Calculated properties

Formula & Space group & measured & Method & Result \\
\hline
In$_{2}$MnF$_{6}$ & P$\bar{1}$ & - & HSE06+D3 & calculated direct gap E$_{g}$^dir 3.90 eV; calculated E$_{g}$^SOC 3.65 eV; density 5.35 g/cm³; E$_{hull}$ (compound itself excluded from the hull) 22 meV/atom \\
IrY$_{6}$O$_{12}$ & R$\bar{3}$ & - & hybrid DFT (HSE06) & calculated direct gap E$_{g}$^dir 2.21 eV; calculated E$_{g}$^SOC 2.03 eV \\
monticellite (calcium magnesium orthosilicate) & Pnma & - & DFT (r2SCAN) & calculated direct gap E$_{g}$^dir 5.46 eV \\
Mg$_{2}$BaSb$_{2}$ & P$\bar{3}$m1 & density 4.47 g/cm³ (Al2CaSi2 type, X-ray density) & hybrid DFT (HSE06) & calculated direct gap E$_{g}$^dir 2.12 eV; calculated E$_{g}$^SOC 1.15 eV; density 4.40 g/cm³; E$_{hull}$ (compound itself excluded from the hull) -111 meV/atom \\
Mg$_{2}$Ge$_{3}$O$_{8}$ & C2/m & - & hybrid DFT (HSE06) & calculated direct gap E$_{g}$^dir 5.72 eV \\
HfMgN$_{2}$ & I4$_{1}$/amd & - & hybrid DFT (HSE06) & calculated direct gap E$_{g}$^dir 1.78 eV \\
Ga$_{2}$CuAsTe$_{2}$ & I$\bar{4}$m2 & - & hybrid DFT (HSE06) & calculated direct gap E$_{g}$^dir 0.93 eV \\
Sn$_{2}$BeMgAs$_{4}$ & I$\bar{4}$ & - & B3LYP & calculated direct gap E$_{g}$^dir 1.36 eV; calculated E$_{g}$^SOC 1.24 eV; density 4.60 g/cm³; E$_{hull}$ (compound itself excluded from the hull) 23 meV/atom \\
Zn$_{4}$MgO$_{5}$ & Cmc2$_{1}$ & Zn0.8Mg0.2O (alloy, Fm-3m): smallest direct gap 4.73 eV (film, abstract says band gap) & r²SCANh & calculated direct gap E$_{g}$^dir 2.65 eV; density 5.17 g/cm³; E$_{hull}$ (compound itself excluded from the hull) 21 meV/atom \\
GaZnAgTe$_{3}$ & P$\bar{4}$ & - & r²SCAN+rVV10 & calculated direct gap E$_{g}$^dir 0.72 eV \\
Au$_{2}$BaGeSe$_{4}$ & I222 & - & hybrid DFT (HSE06) & calculated direct gap E$_{g}$^dir 1.04 eV \\
CdTiB$_{2}$O$_{6}$ & R$\bar{3}$ & - & hybrid DFT (HSE06) & calculated direct gap E$_{g}$^dir 4.66 eV; calculated E$_{g}$^SOC 4.51 eV; density 4.56 g/cm³; E$_{hull}$ (compound itself excluded from the hull) 19 meV/atom \\
AcAs & Fm$\bar{3}$m & - & hybrid DFT (HSE06) & calculated direct gap E$_{g}$^dir 0.73 eV \\
HgMgTe$_{2}$ & R3m & - & hybrid DFT (HSE06) & calculated direct gap E$_{g}$^dir 1.03 eV \\
Zn$_{3}$K$_{2}$O$_{4}$ & C2/c & - & DFT (r2SCAN) & calculated direct gap E$_{g}$^dir 1.99 eV \\
CaSnO3 & R-3 & band gap 4.4 eV (powder, optical absorption) & hybrid DFT (HSE06) & calculated direct gap E$_{g}$^dir 4.90 eV; calculated E$_{g}$^SOC 4.62 eV \\